[PBEsol] cristobalite-type GeO2 [P4_12_12], -1.6% biaxial strain in the (110) plane: lattice strain Δd/d0 of the (110) planes = 0.936 %
[optB88-vdW] GeSi3O8 [C2], -1% uniaxial strain along [010]: hole effective mass (harmonic mean over directions) = 2.417 m0, total energy per atom referenced to zero strain = 0.233 meV atom⁻¹, uniaxial stress (tension positive) = -0.470 GPa
[PBE] TiN [P63/mmc]: E_form = -1.69 eV per atom [observed: TiN (fcc, Fm-3m): formation enthalpy -338 kJ/mol]
[PET-OMat-S (machine-learned potential)] Al1 As3 In6 P4 [R3m]: elastic constant C44 = 26.29 GPa
[RPBE] C1 Si1 [P-6m2]: average DOS within approximately ±0.2 eV of the Fermi level = 0.287 states/eV per atom, mean Fermi speed = 10.88 10⁵ m/s
[LDA] wurtzite CdS [P63mc], -0.8% biaxial strain in the (0001) plane: calculated Eg = 1.00 eV [observed: unstrained CdS (wurtzite, P63mc): band gap 2.42 eV (at Γ)]
[r2SCAN+D3(BJ)] S1 Se1 Sn1, sheet, +6% biaxial strain in its plane (remark: doubtful): EA = 5.31 eV
[PBE] karrooite (MgTi2O5) [Cmcm]: cell length a = 3.753 Å, b lattice parameter = 9.814 Å, unit-cell parameter c = 10.12 Å, volumetric mass density = 3.564 g/cm³, mean nearest-neighbour (NN) spacing = 1.899 Å [observed: a = 3.745, b = 9.749, c = 9.991 Å (powder XRD, on the paper's own axes), density 3.58 g/cm³]
[PBE0] Ba1 O6 Pb1 Sn2 [P4/mmm]: calculated Eg = 3.48 eV
[PBE] Co1 Pd2 Si6 [P-3m1] (remark: doubtful: it includes the strain energy of another functional's geometry): E_form = -0.27 eV per atom
[MACE-MPA-0 (machine-learned potential)] ordered Cd0.5Zn0.5Te [P3m1]: atomic volume = 33.2 Å³/atom
[rev-vdW-DF2] W [Im-3m]: atomic volume = 15.9 Å³/atom [observed: volume 15.85 Å³/atom (diffraction)]